Computed values

| formula | space group | case | observed | method | remark | result |
|---|---|---|---|---|---|---|
| Y2PdGa | P21/m | Au substituting for Pd, 1 in 8 | - | DFT (PBEsol) | - | density of electronic states g(E) within roughly 0.4 eV on either side of the Fermi level 0.676 states/eV per atom |
| δ′-dititanium nitride | I4_1/amd | vanadium substituting for Ti, 25% V doping | - | HSEsol | - | density of electronic states g(E) within roughly 0.4 eV on either side of the Fermi level 0.341 states/eV per atom |
| ordered In0.6Al0.4P | C2/m | (1 0 0)-oriented surface, film thickness 16.2 Å | In0.6Al0.4P (alloy, P63mc): band gap 2.23 eV (nanostructure, 300 K, photoluminescence) | HSE06 hybrid DFT | - | calculated energy gap 0.00 eV |
| ordered Sn0.125Ge0.625Si0.25 | P3m1 | As substituting for Si (As_Si) (site 4 of 4), 1 of 12 replaced | - | r2SCAN+rVV10+SOC | doubtful: it includes the strain energy of another functional's geometry | substitution energy 0.49 eV |
| La3RuIn | R3c | Ag substituting for In (Ag_In), 1 of 6 replaced | - | r2SCAN meta-GGA | - | density of electronic states g(E) within roughly 0.4 eV on either side of the Fermi level 0.776 states/eV per atom |
| ordered Cs0.25K0.75AcCl4 | R-3m | - | - | DFT (PBEsol) | - | average electron effective mass 0.98 m_e |
| ScInS3 | Cmc2_1 | atomically thin sheet, 1L | - | r2SCAN+D3(BJ) | doubtful | average electron effective mass 0.59 m_e |
| BaPdPb3 | Fmm2 | - | - | HSE06 hybrid DFT | - | density of electronic states g(E) within roughly 0.4 eV on either side of the Fermi level 0.338 states/eV per atom |
| SrZrGeO5 | C2/c | Bi substituting for Zr, 1 in 4 | - | HSE06 hybrid DFT | - | substitution energy 8.84 eV |
| silver gallium telluride | P2_1/c | - | AgGaTe2 (I-42d): volume 29.51 Å³/atom (diffraction) | HSE06 hybrid DFT | - | volume per atom 30.5 Å³/atom |
| Nb3Se4 | P63/m | Lu substituting for Nb, 1 in 12 | - | HSE06 hybrid DFT | - | substitution energy -1.37 eV |
| M-yttrium tantalate | - | C substituting for O (C_O) (3-fold site), 6.25% C doping | undoped YTaO4 (C2/c): band gap 5.0 eV (transmittance) | BEEF-vdW | doubtful | calculated largest energy gap near the Fermi level 1.365 eV |
| monoclinic tungsten diphosphide | - | Si substituting for P (Si_P) (8-fold site), 1 of 24 replaced | - | r2SCAN meta-GGA | - | length of lattice vector a 8.514 Å; b-axis length 3.190 Å; lattice constant c 7.459 Å; doped-site bond distance d_avg, averaged over the 8 nearest neighbours 2.634 Å; relative change in volume per atom 0.160 % |
| FeIr2Ni | I-4m2 | (1 0 0)-oriented surface, film thickness 5.5 Å | - | r2SCAN meta-GGA | - | density of electronic states g(E) within roughly 0.2 eV on either side of the Fermi level 1.245 states/eV per atom; spin polarisation near the Fermi level -14.11 %; largest atomic spin magnetic moment 3.307 Bohr magnetons |
| SrMg2O3 | Immm | (0 1 0)-oriented surface, film thickness 8.3 Å | - | rigid-ion Morse (force field) | - | surface energy 0.92 J/m2 |
| TaW3Se6Te2 | P-6m2 | Fe substituting for W (Fe_W) (next to 3 Se and 3 Te), 1 of 9 replaced | - | HSE06 hybrid DFT | doubtful: the cells may be in different spin or electronic states, so their differences needn't come from the stated change | density of electronic states g(E) within roughly 0.4 eV on either side of the Fermi level 0.162 states/eV per atom; spin polarisation near the Fermi level -61.21 %; total spin magnetic moment of the cell 0.554 Bohr magnetons |